We ran PET-OMat-S (machine-learned potential) on NbIrSi [F-43m] and found that its E_f is -0.71 eV atom⁻¹. We ran r²SCAN on Mn₂C [I4/mcm] (remark: doubtful: it includes the strain energy of another functional's geometry) and found that its E_f is 0.36 eV atom⁻¹. We ran r²SCAN on TiCo₂CuAlGa [Pmm2] (1 + 1 superlattice) and found that its E_f is -0.30 eV atom⁻¹. When Ca2MoWO8 [I-4] (1 + 1 superlattice) is calculated with PBEsol, the E_f is -2.64 eV atom⁻¹. When Cs₂AuCuTe₂ [C2/m] is calculated with PET-OMat-S+D3(BJ) (machine-learned potential), the E_f is -0.56 eV atom⁻¹. When MoCr₅AlGa [Pmm2] (1 + 1 superlattice) is calculated with r²SCAN, the E_f is 0.12 eV atom⁻¹. We ran TM on YRuPd [Imma] (remark: doubtful: it includes the strain energy of another functional's geometry) and found that its E_f is -0.46 eV atom⁻¹. In experiments on ZrSiO4 (I41/amd), the formation enthalpy is -2024 kJ/mol (298 K, NIST-JANAF thermochemical tables). When reidite (zirconium orthosilicate) is calculated with r²SCAN, the E_f is -3.40 eV atom⁻¹. We ran r²SCAN on Al₆N₃P₂As [Pm] and found that its E_f is -0.90 eV atom⁻¹. We ran PET-OMat-S (machine-learned potential) on LiMgPdSn-type MnFeCoGa (1 + 1 superlattice) and found that its E_f is -0.14 eV atom⁻¹. We ran optB88-vdW on LiMgIr4Sn4 [Pmm2] (1 + 1 superlattice) (remark: doubtful: it includes the strain energy of another functional's geometry) and found that its E_f is -0.23 eV atom⁻¹. We ran PBEsol on ordered Ta₀.₅Nb₀.₅Co₃ [P4/mmm] (1 + 1 superlattice) and found that its E_f is -0.24 eV atom⁻¹. When Nb2Ta2Co6AgIr [R3m] (2 + 2 superlattice) is calculated with r2SCAN+rVV10 (remark: doubtful: it includes the strain energy of another functional's geometry), the E_f is -0.04 eV atom⁻¹. We ran HSE06 on MgAuB₄ [P6/mmm] (1 + 1 superlattice) (remark: doubtful: it includes the strain energy of another functional's geometry) and found that its E_f is 0.28 eV atom⁻¹. When YSiGe [P6/mmm] (2 + 2 superlattice) is calculated with r²SCAN, the E_f is -0.51 eV atom⁻¹. We ran PBEsol on Ca₂LiCdGa₆ [P-4m2] (1 + 1 superlattice) and found that its E_f is -0.40 eV atom⁻¹. We ran rev-vdW-DF2 on NbMoS₄ [R-3m] (1 + 1 superlattice) and found that its E_f is -0.96 eV atom⁻¹. When Li₂SiS₃ [Cc] is calculated with PBEsol, the E_f is -1.07 eV atom⁻¹. We ran HSE06 on ordered CuCNSe₀.₅S₀.₅ [Pm] (3 + 3 superlattice) and found that its E_f is 0.16 eV atom⁻¹. We ran RPA@PBEsol on MoFe₃ [Cmcm] (remark: doubtful: it includes the strain energy of another functional's geometry) and found that its E_f is 0.09 eV atom⁻¹. We ran HSE06 on La₂Y₂GePTe₂ [Cmmm] (3 + 3 superlattice) and found that its E_f is -1.52 eV atom⁻¹. When Cr2HfZrTa2C6 [Pmn21] (2 + 2 superlattice) is calculated with r²SCAN (remark: not the ground state; doubtful: it includes the strain energy of another functional's geometry), the E_f is -0.55 eV atom⁻¹. When CsKAgF₅ [Pmm2] (2 + 2 superlattice) is calculated with r²SCAN, the E_f is -2.15 eV atom⁻¹. We ran PET-MAD-S 1.6 (machine-learned potential) on HfLi₂Ag₂Hg [Cm] (remark: doubtful: it relaxed to a cell whose proportions differ from the given one's by over 8%) and found that its E_f is -0.03 eV atom⁻¹. We ran r²SCAN on HfTiCr4 [F-43m] (1 + 1 superlattice) and found that its E_f is 0.09 eV atom⁻¹. We ran MACE-MPA-0 (machine-learned potential) on LaCeCu₂Si₂ [P-6m2] (2 + 2 superlattice) and found that its E_f is -0.59 eV atom⁻¹. When ordered Ni₂Al₀.₅Ga₀.₅SiGe₂ [P1] (1 + 1 superlattice) is calculated with r²SCAN, the E_f is -0.26 eV atom⁻¹. When ordered RbAl₀.₅Ga₀.₅S₂ [C2] (1 + 1 superlattice) is calculated with HSE06, the E_f is -1.27 eV atom⁻¹. When Ba₃PtAu₈ [R-3m] is calculated with MS1 (remark: doubtful: it includes the strain energy of another functional's geometry), the E_f is -0.55 eV atom⁻¹. We ran PBEsol on LuVCo4 [F-43m] (remark: doubtful) and found that its E_f is -0.09 eV atom⁻¹. We ran PBEsol on ordered Cd₀.₅Hg₀.₅AsP [C222] (2 + 2 superlattice) and found that its E_f is 0.00 eV atom⁻¹. We ran HSE06 on ZrCd₆ [Fm-3m] and found that its E_f is 0.00 eV atom⁻¹.